Calculated properties

## bcc iron, +1.5% equibiaxial strain in (001)
PBE results
V/N: 11.5 Å^3/atom
observed: unstrained Fe (Im-3m): volume = 11.78 Å³/atom (298 K, diffraction)

## orthorhombic ordered Cd<sub>0.2</sub>Zn<sub>0.8</sub>S<sub>0.2</sub>Se<sub>0.8</sub> (Imm2)
PBEsol+U results
calculated direct band gap: 1.446 eV

## trigonal ZrSiC<sub>2</sub> (P3m1)
r2SCAN results
lowest optical-branch frequency at the BZ center (negative for an imaginary mode): -27.35 1/cm
mean high-frequency relative permittivity: 12.76
orientationally averaged refractive index in the long-wavelength limit: 3.572

## gold
LDA results
C<sub>44</sub>: 65.79 GPa
Poisson's ratio ν<sub>H</sub> in the Hill approximation: 0.408
longitudinal wave velocity of the polycrystalline aggregate: 3.699 km/s
isotropic aggregate V<sub>S</sub>: 1.459 km/s
θ<sub>D</sub> from elastic constants: 192.8 K
observed: C44 = 42 GPa (cubic, single crystal, 296.5 K), Poisson's ratio = 0.42 (fcc, as drawn), longitudinal speed of sound = 3210 m/s, or 3.21 km/s (polycrystal), transverse speed of sound = 1.2 km/s (approximate), Debye temperature = 165 K (fcc, 0 K, calorimetric)

## orthorhombic ordered TiSi<sub>0.5</sub>Ge<sub>0.5</sub>O<sub>4</sub> (Immm), +0.5% equibiaxial strain in (001)
rigid-ion Morse (force field) results
elastic strain energy: 0.928 meV per atom
average in-plane stress (σ<sub>xx</sub> + σ<sub>yy</sub>)/2 (tensile > 0): 3.063 GPa

## 2H-silicon carbide, +0.75% equibiaxial strain in (0001)
non-SCC DFTB (tight binding) results
elastic strain energy: 1.919 meV per atom
average in-plane stress (σ<sub>xx</sub> + σ<sub>yy</sub>)/2 (tensile > 0): 3.764 GPa

## Co2SiO4 (Fd-3m), +2% uniaxial strain along [001], other dimensions held
MACE-MPA-0 (machine-learned potential) results
elastic strain energy: 3.276 meV per atom
stress along the uniaxial loading direction (positive for tension): 5.093 GPa

## tetragonal HfSnO<sub>4</sub> (P4/nbm)
r2SCAN results
remark: doubtful
directional harmonic mean hole mass ⟨1/m<sub>h</sub>*⟩⁻¹: 1.813 m_e

## tetragonal nickel(II) oxide (P4<sub>2</sub>/mmc), uniaxially strained by -1% along [100]
r2SCAN results
lowest optical-branch frequency at the BZ center (negative for an imaginary mode): 225.1 1/cm

## trigonal ZrW<sub>5</sub>N<sub>6</sub> (P-31m)
r2SCAN results
D(E) averaged from about 0.4 eV below to about 0.4 eV above E<sub>F</sub>: 0.414 states/eV per atom

## hexagonal Ni<sub>2</sub>Au<sub>2</sub>CdGe (P-6m2)
PET-OMat-S (machine-learned potential) results
Hill shear modulus: 18.48 GPa
modulus of elasticity (Hill average): 52.98 GPa
C<sub>11</sub>: 175.8 GPa
C<sub>12</sub>: 124.0 GPa
C<sub>13</sub>: 99.09 GPa
C<sub>33</sub>: 193.5 GPa

## orthorhombic In<sub>2</sub>GaP<sub>3</sub> (Imm2)
LDA results
cell parameter a: 4.011 Å
lattice constant b: 12.05 Å
c-axis length: 5.700 Å
ρ<sub>calc</sub>: 4.727 g/cm^3
average nearest-neighbor distance ⟨d<sub>NN</sub>⟩: 2.401 Å
minimum first-shell coordination distance d<sub>min</sub> of P: 2.336 Å

## orthorhombic boron nitride (Fmm2)
GW (G0W0 from PBE) results
calculated band gap: 4.92 eV
observed: BN (phase not stated): band gap = 6.4 eV (300 K, indirect)

## nickeline (NiAs) (P63/mmc), +1.5% uniaxial strain along [11-20]
PBE results
c-axis length: 5.031 Å
ρ<sub>calc</sub>: 7.597 g/cm^3
average nearest-neighbor distance ⟨d<sub>NN</sub>⟩: 2.455 Å
minimum first-shell coordination distance d<sub>min</sub> of As: 2.455 Å
maximum distance from As to its first-shell neighbors: 2.463 Å
strain averaged over the two transverse directions: -0.552 %
observed: unstrained NiAs (B8_1, P63/mmc): a = 3.619, c = 5.044 Å; unstrained NiAs (niccolite, hexagonal, P63/mmc): density = 7.77 g/cm³

## trigonal Co<sub>5</sub>Pd (P-3m1)
PBE results
remark: doubtful: it includes the strain energy of another functional's geometry
formation energy: 0.07 eV atom⁻¹

## monoclinic HfSi<sub>3</sub>O<sub>8</sub> (C2/m)
GW (G0W0 from PBE) results
calculated direct band gap: 5.706 eV